LuAsSe2Te2 (P-6m2, No. 187) was studied in PBE (remark: doubtful: it includes the strain energy of another functional's geometry), where its enthalpy of formation equals -0.49 eV per atom.
MgSiSb2 (I-42d) was studied in PET-OMAD-S (machine-learned potential), where its cell volume per atom equals 29.8 Å^3/atom.
Within revPBE+D3(BJ), trigonal tellurium (remark: doubtful) is found to have an elastic modulus C44 of 58.16 GPa, a Poisson's ratio νH in the Hill approximation of 0.231, a longitudinal sound velocity vl (polycrystalline) of 3.470 km s⁻¹, a polycrystalline transverse sound velocity of 2.053 km s⁻¹ and a Debye temperature derived from elastic moduli of 215.8 K. Measurements on it find a C44 of 30.94 GPa (trigonal, single crystal, 298 K), a Poisson's ratio of 0.33 (hexagonal), a longitudinal speed of sound of 2.61 km/s (hexagonal, 293 K), a transverse speed of sound of 1.41 km/s (polycrystal, 98% dense, ultrasonic pulse-echo) and a Debye temperature of 152 K (calorimetric, limit T to 0 K).
ZrSi2O6 (C222, No. 21) (3 GPa) was studied in LAK (remark: doubtful), where its harmonic average of the effective mass of holes over crystal directions equals 1.824 m₀.
Within PBEsol, Ga3Er (Pm-3m, No. 221) (15 GPa) is found to have a magnetic moment of 0.61 Bohr magnetons per atom.
SnZrBa2O6 (P4/mmm, No. 123) was studied in PBEsol, where its calculated smallest direct gap equals 2.616 eV. In the lab, BaZr0.5Sn0.5O3 (alloy, Pm-3m) shows a band gap of 4.2 eV (UV-vis diffuse reflectance at room temperature).
Within PET-OMat-S+D3(BJ) (machine-learned potential), In2SeS (C2/m, No. 12) is found to have a total-energy difference E − E(ordered Pm) of 2.983 meV per atom.
Within PBEsol, BAlAsSb (Pm) is found to have a mass per unit volume of 4.739 g/cm³, an average nearest-neighbor distance of 2.271 angstrom, a unit cell dimension a of 6.813 angstrom, a lattice parameter b of 3.810 angstrom, a unit cell dimension c of 6.831 angstrom and a conventional unit cell angle β of 112.1 °.
Ni2Co2GeSi3 (Pm, No. 6) ((100)-plane biaxial strain: -1.5%) was studied in MACE-MPA-0 (machine-learned potential), where its cell volume per atom equals 12.0 Å^3/atom.
Within PBE, MgZnO2 (P-4m2) (+1% biaxial strain in the (001) plane) is found to have an εs of 7.8.
wurtzite zinc(II) sulfide (-1.5% [1-100] uniaxial strain) was studied in PBE (remark: without LO-TO splitting), where its highest-frequency Γ mode without LO–TO splitting equals 323 1/cm. Measurements on unstrained ZnS (F-43m) find a highest zone-centre phonon of 277 cm⁻¹ (Raman scattering at room temperature).
Within r2SCAN, Zr2ScKO6 (I-42m, No. 121) (4.5 GPa) is found to have a calculated smallest direct gap of 3.892 eV.